According to DFT (r2SCAN), Nb3C2As (P6_3/mmc) has an energy of formation of -0.65 eV per atom.
According to DFT (r2SCAN), the strontium zirconium titanium oxide Sr2ZrTiO6 (P2_1/c) has a density of 5.28 g/cm³, an energy above competing phases of 13 meV/atom and a cohesive energy of 6.61 eV/atom.
According to DFT (r2SCAN), Ga3LiAs2S2 (P-4m2) has an energy of formation of -0.79 eV per atom.
As measured, B13C2 (R-3m) has a bulk modulus of 239 GPa (trigonal boron carbide, ordered, single crystal, 293 K, single-crystal XRD in diamond anvil cell). According to DFT (r2SCAN), boron carbide (B13C2) has a bulk modulus of 229 GPa.
According to DFT (r2SCAN), the (0001) surface of mercury niobium nitride Hg2Nb8N7 (P-3m1) has a surface energy of 0.65 J/m².
According to DFT (r2SCAN), ordered Ta7Te5.5Se7.5 (R3) has a density of 8.91 g/cm³, an energy above competing phases of 31 meV/atom and a cohesive energy of 5.04 eV/atom.
At the DFT (r2SCAN) level, the molybdenum arsenide Mo10As7 (P1) (spin-restricted) shows an energy of formation of -0.16 eV per atom.
According to DFT (r2SCAN), beta-BiKSe2 has an electronic permittivity by r2SCAN of 8.20.